Calculated properties

According to r²SCAN+rVV10, RbPtPb3 (space group P63/mmc, #194) has a bulk elastic modulus of 25 GPa. According to r²SCAN, Na2AgAs (space group Cmcm, #63) has a r2SCAN electronic dielectric constant of 9.65. At the r²SCAN+U level, MgCdFeO4 (space group C2/c, #15) shows a net magnetic moment μ of 0.00 μ_B/atom. According to r²SCAN+rVV10, RbYMg2Se4 (space group R-3m) has a cell volume per atom of 28.3 Å³ per atom. According to r²SCAN, Li2Ni3F12 (space group Cmm2, #35) (element: Li) has an energy above hull (E_hull) of the Li-free host framework of 56 meV/atom. At the GGA-PBE level, Ti6CSb2N (space group Fm-3m, #225) shows a maximum local magnetic moment of 0.35 μ_B, a spontaneous magnetization of 0.28 T, a modulus of the electron spin polarization P(EF) of 26 % and a magnetic energy difference ΔE = E_other − EFM (lowest-energy other order) of 13 meV per magnetic atom. At the r²SCAN level, BaPoF4 (space group I4/mcm, #140) shows a net magnetic moment μ of 0.00 μ_B/atom. At the rev-vdW-DF2 level, KAsSe2 (space group Cc) shows a mass per unit volume of 3.33 g/cm^3 and an E_compound − E_competing phases of 38 meV/atom. At the r²SCAN level, V2SCl2 (space group R3m) shows a maximum local magnetic moment of 2.32 μ_B, a spontaneous magnetization of 0.00 T and a magnetic energy difference ΔE = E_other − EFM (lowest-energy other order) of -210 meV per magnetic atom. At the r²SCAN+U level, Co2(AsO4)(OH) (space group Pnnm) shows a cell volume per atom of 12.0 Å³ per atom. When Co2(AsO4)(OH) (Pnnm) is measured, the volume is 11.88 Å³/atom (293 K, diffraction). At the GGA-PBE level, KLiTe (space group P4/nmm, #129) shows a G of 12 GPa and a Young modulus of 30 GPa. According to r²SCAN+rVV10, Rb2LiDyCl6 (space group I4/m, #87) (remark: 4f moments left out) has a net magnetic moment μ of 0.00 μ_B/atom. According to r²SCAN, TaCoSi (space group Pnma, #62) has a net magnetic moment μ of 0.00 μ_B/atom. At the r²SCAN level, ScAl2 (space group P6/mmm) shows a mass per unit volume of 3.01 g/cm^3, an E_compound − E_competing phases of 33 meV/atom, an E_coh of 4.23 eV atom⁻¹ and a density of states at the Fermi energy of 0.35 per eV per atom. In the lab, ScAl2 (Fd-3m) shows a density of 3.017 g/cm³ (X-ray density). At the r²SCAN level, Na2PuF8 (space group I4/mmm, #139) shows a computed direct gap Eg^dir of 0.76 eV. According to GGA-PBEsol, K2As4O7 (space group C2, #5) has an E_f of -1.42 eV atom⁻¹. At the r²SCAN+rVV10 level, CsFeSe2 (space group I-42d, #122) shows a maximum local magnetic moment of 3.42 μ_B and a spontaneous magnetization of 0.00 T. At the a fit to the RPA's screening (on r²SCAN's bands) level, lead indium tantalate (space group Fm-3m, #225) shows a screening parameter μ of 1.38 Å⁻¹. At the r²SCAN+U level, TiVF6 (space group R3, #146) shows a mass per unit volume of 3.23 g/cm^3 and an E_compound − E_competing phases of 112 meV/atom. At the HSE level, LiAl(CO3)2 (space group P-31c, #163) shows a net magnetic moment μ of 0.00 μ_B/atom. At the r²SCAN+D4 level, Zr2NbI6 (space group P-1, #2) (remark: the crystal is unstable) shows an energy required to liberate iodine as a solid of 0.71 eV per I atom. At the r²SCAN+U level, KLa2FeO4 (space group P-6m2) shows a mass per unit volume of 4.88 g/cm^3 and an E_compound − E_competing phases of 123 meV/atom. According to PBEsol+DMFT at 600 K, paramagnetic, MnHf3N3 (space group P4/mmm, #123) (double counting: following, kelvin: 600) has a PM-state E_gap (DMFT) of 0.0 eV, an effective mass enhancement from dynamical mean-field theory of 1.7, a γ per formula unit (DMFT) of 16.8 mJ/(mol K²), a long-time μ_loc (DMFT) of 0.7 μ_B and a DMFT local moment μ_loc (instantaneous) of 1.91 μ_B. At the r²SCAN level, Mn2ReO7 (space group R-3m, #166) shows a net magnetic moment μ of 0.00 μ_B/atom.